| crystal | symmetry | system | measured | method | remark | result |
|---|---|---|---|---|---|---|
| Sn₂S₃Se | P3m1 | I-for-S substitution (I_S) (site 2 of 6), doped with 5.56% iodine | - | PBE+D3 | - | computed widest gap near the Fermi level 0.438 eV; computed gap between filled and empty levels 0.000 eV |
| (100)-oriented Al₂B₃N₅ surface | C2 | film thickness 12.5 Å | - | PET-OMat-S (machine-learned potential) | - | surface energy 2.20 J/m2 |
| (100)-oriented D023 zirconium trialuminide surface | - | film thickness 10.0 Å | - | PBEsol | - | density of states within about 0.2 eV of the Fermi level 0.431 states/eV per atom |
| Pt₂PbO₄ | P1̄ | N-for-O substitution (N_O) (site 4 of 4), doped with 12.5% nitrogen | - | r2SCAN | - | density of states within about 0.4 eV of the Fermi level 0.307 states/eV per atom |
| AlInO₃ | R32 | - | - | PBE | doubtful | hole mass (harmonic mean over directions) 1.772 m_e |
| SnGeSiN4 | Cm | Sb substituting for Sn, 1 in 4 | - | PW91 | - | computed widest gap near the Fermi level 1.040 eV; computed gap between filled and empty levels 0.000 eV |
| Pd₂AuAgCu₂Sn₂ | Pm | - | - | WC | - | density of states within about 0.4 eV of the Fermi level 0.352 states/eV per atom; energy of mixing from Pd3AgCu2Sn2 and Au3AgCu2Sn2 in the Pm structure 5.794 meV/atom |
| MgZnSe2 | P3m1 | (11-20) surface, 10.4 Å film | - | PBE0@PBE | - | ionization potential 6.98 eV |
| (001)-oriented W₂MoSi₆ surface | C222 | film thickness 6.6 Å | - | PBE | doubtful: it includes the strain energy of another functional's geometry | surface energy 2.07 J/m2 |
| HfSnMoS6 | - | Sb substituting for Sn in a sheet, 1 in 4 | - | PBE | - | work function 5.55 eV |
| PtNiZn₂ | Pmmm | - | - | PBEsol | - | bulk modulus 186 GPa |
| FeIrCo₁₂ | R3̄ | - | - | PBEsol | - | volume 10.8 Å³/atom |
| hexagonal WC | P-6m2 | under +0.5% of biaxial strain in the (0001) plane | unstrained WC (δ-WC, hexagonal, P-6m2): a = 2.906, c = 2.839 Å (298 K) | PBE | - | lattice constant a 2.939 Å; lattice constant c 2.845 Å |
| cubic perovskite CsHgCl₃ | - | - | volume = 32.20 Å³/atom (diffraction) | LDA | - | volume 28.4 Å³/atom |
| Zn3SeTe2 | P3m1 | (11-20) surface, 8.4 Å film | - | GLLB-SC | - | computed smallest direct gap 2.947 eV |
| (100)-oriented Cd₂HgTe₃ surface | I4̄m2 | film thickness 4.7 Å | - | r2SCAN+D4 | - | ionization potential 5.53 eV |